tetragonal MnSn$_2$ [#140] by BEEF-vdW → formation energy 0.0 eV atom⁻¹ [experiment: formation enthalpy = -27.4 kJ/mol (tetragonal, 298 K)]
tetragonal Ba$_4$Ga$_4$Se$_{12}$Sn [#114] by B3LYP → cell length a 14.089 Å, unit-cell parameter c 6.657 Å [experiment: a = 13.607, c = 6.51 Å (tetragonal)]
monoclinic Hg$_3$Se$_4$Tl$_2$ [#15] by r2SCANh → calculated band gap 2.0 eV [experiment: optical gap = 1.57 eV (at an unstated temperature)]
fcc Ca [Fm-3m] by r2SCAN+D4 → elastic modulus C$_{33}$ 24.5 GPa, elastic modulus C$_{44}$ 16.4 GPa, elastic modulus C$_{66}$ 16.4 GPa [experiment: C44 = 14 GPa (single crystal)]
sulvanite Cu3VS4 [P-43m] by r2SCAN0 → calculated minimum direct band gap 3.26 eV
FeSb2O4 [P42/mbc] by optB88-vdW → atomic volume 16 Å³/atom [experiment: volume = 15.60 Å³/atom (diffraction)]
orthorhombic AsCr [#62] by B3LYP → elastic modulus C$_{33}$ 127 GPa, elastic modulus C$_{44}$ 85.2 GPa, elastic modulus C$_{66}$ 55.3 GPa
Co3Sn2S2 [R-3m] by PBEsol → P-wave velocity 5.27 km s⁻¹, transverse elastic wave velocity 2.97 km s⁻¹, Debye temperature θ$_D$ 398 K
spinel Co$_3$S$_4$ by PBE+U → atomic volume 16 Å³/atom [experiment: volume = 14.91 Å³/atom (diffraction)]
rock-salt CaSe [Fm-3m], on the r2SCAN+rVV10 structure by G₀W₀@HSE06 → calculated minimum direct band gap 5.08 eV [experiment: smallest direct gap = 4.9 eV (NaCl structure, 2 K, at X)]
sillenite-type Bi$_{12}$O$_{20}$Si by revPBE → effective isotropic shear modulus μ 14.3 GPa, isotropic Young's modulus 38.4 GPa, ν (polycrystalline) 0.339, elastic modulus C$_{11}$ 81.7 GPa, elastic modulus C$_{12}$ 18.7 GPa, elastic modulus C$_{13}$ 18.7 GPa [experiment: shear modulus = 33 GPa, Young's modulus = 84 GPa, Poisson's ratio = 0.28, C11 = 128 GPa (cubic, single crystal), C12 = 30.2 GPa]
monoclinic Mo$_4$O$_{15}$Y$_2$ [#14] by PBEsol → cell length a 6.765 Å, unit cell dimension b 9.594 Å, unit-cell parameter c 10.594 Å, unit-cell angle β 105.15 ° [experiment: a = 6.811, b = 9.583, c = 10.512 Å (monoclinic, single crystal, 293 K, single-crystal X-ray diffraction, on the paper's own axes)]